Calculated properties

In3Ga3PAs5 (R3), Pb substituting for In (site 3 of 3), 1 in 12 | PBE (remark: doubtful: it includes the strain energy of another functional's geometry) | substitution energy 1.01 eV
monoclinic hafnium dioxide (P21/c) | MACE-MPA-0 (machine-learned potential) | atomic volume 11.8 Å³/atom; vs expt.: volume = 11.53 Å³/atom (diffraction)
ZrTa2C3 (P-3m1), neutral carbon vacancy (next to 3 Ta and 3 Zr), 24-atom supercell, referenced to the pure elements | PET-MAD-S 1.6 (machine-learned potential) | E_f 1.30 eV
MoSeTe, bromine on the tellurium site (site 1 of 2) in a sheet, 8.33% Br substitution | PBEsol | calculated energy of the lowest unoccupied state relative to the highest occupied state 0.000 eV